Hf3TaNi4InSn3 in P-4m2 by r2SCAN → modulus of elasticity in shear 86 GPa, Young's modulus 214 GPa
Ca5Y2O7 in I4/mmm by r2SCAN → net spin moment 0.00 μB/atom
TaMo5HTe6I2 in P31 by r2SCAN → net spin moment 0.00 μB/atom
CdSnBi2(103) in I-42d by r2SCAN+rVV10 → γ_surf 0.49 J/m²
Ge3Te2O12 in P21/c by r2SCAN → electron self-trapping energy 0.04 eV, electron polaron level below the CBM 1.17 eV
S phase (MgCuAl2) by r2SCAN → D_calc 3.64 g/cm3, ΔE vs. competing phases -27 meV per atom, cohesive energy of the solid 3.39 eV per atom, DOS at the Fermi level 0.27 per eV per atom
Co3Pt in Pmma by r2SCAN → E_form -0.05 eV per atom
BaLaSiN3 in Cmce by r2SCAN+rVV10 → volume per atom 15.7 A^3/atom
GaAl2Se3 in P-3c1 by r2SCAN+D4 → calculated direct gap Eg^dir 1.84 eV
Bi2MgS4(31-2) in C2/m by r2SCAN → γ_surf 0.41 J/m²
MgHf2O5 in Cmcm, ion: Cu, by: interstitial, directions: 1 by a learned potential (on structures that it relaxed and DFT didn't) → Em (Cu_i, lowest-barrier path, MLIP) 1.27 eV
Ca3Lu3Ni16Ge7 in R3m by r2SCAN → volume per atom 14.2 A^3/atom
K2AgSb in Cmcm by r2SCAN → volume per atom 34.3 A^3/atom [observed: K2AgSb (C2221): volume = 33.97 Å³/atom (diffraction)]
MgAl3 in Pm-3m, (111) surface by r2SCAN → work function Φ 3.90 eV
BaZn(PO4)F in Cc by HSE06 → calculated direct gap Eg^dir 6.44 eV
Fe18CoGa4Te4 in P4/mmm by r2SCAN → modulus of elasticity in shear 50 GPa, Young's modulus 129 GPa
TaIrSi in F-43m by r2SCAN → E_form -0.83 eV per atom
KTiOF3 in R3 by HSE06 → net spin moment 0.00 μB/atom
SnTeO4F2 in P-421m, no spin by r2SCAN+rVV10 → calculated bandgap energy 2.20 eV
ZrSe(001) in I41md by r2SCAN+rVV10 → γ_surf 1.64 J/m²
SnSe2 in I41/acd by HSE06 → calculated direct gap Eg^dir 1.75 eV [observed: SnSe2 (CdI2 type, P-3m1): smallest direct gap = 1.62 eV (single crystal, 300 K, forbidden direct transitions, optical absorption edge)]
Ca2AuAs2 in P-6m2 by r2SCAN → D_calc 5.62 g/cm3, ΔE vs. competing phases 143 meV per atom, cohesive energy of the solid 3.63 eV per atom, DOS at the Fermi level 0.41 per eV per atom
HoErReB6(311) in Pbam by r2SCAN+rVV10 → work function Φ 3.90 eV
Zr5ZnSn3 in Pnma by r2SCAN → E_form -0.53 eV per atom
WMo2C3 in R32 by r2SCAN → incompressibility 377 GPa
GaAlSe3 in Pnma by r2SCAN+rVV10 → E_form -0.84 eV per atom
Ni11Pt20Cu4Au4Zn3 in C2/m by r2SCAN → D_calc 16.42 g/cm3, ΔE vs. competing phases 17 meV per atom, cohesive energy of the solid 4.91 eV per atom, DOS at the Fermi level 0.58 per eV per atom
AgHfF7 in P21 by r2SCAN+rVV10 → maximum atomic magnetic moment μ_max 1.00 Bohr magnetons, magnetization 0.00 T, magnetic energy difference ΔE = E_other − EFM (lowest-energy other order) -2 meV per magnetic atom
CsScO2 in P63/mmc by HSE06 → calculated direct gap Eg^dir 4.42 eV
Ba6Sr20MgO26 in I4mm by r2SCAN → calculated direct gap Eg^dir 1.06 eV
CuBe7Zn4 in R3m by r2SCAN → D_calc 5.31 g/cm3, ΔE vs. competing phases 62 meV per atom, cohesive energy of the solid 3.01 eV per atom, DOS at the Fermi level 0.22 per eV per atom
Ta8CoSiSb4H2 in I422, face: (0 0 1) by r2SCAN (remark: with most of the surface rearranged) → weighted surface energy of the Wulff shape 1.00 J/m², flatness of the minimum-surface-energy crystal shape 1, degree of elongation of the equilibrium particle shape 1.03, Wulff crystal sphericity 0.97, E_f of a 5 nm nanoparticle 0.180 eV per atom, {001} Wulff area fraction 6 %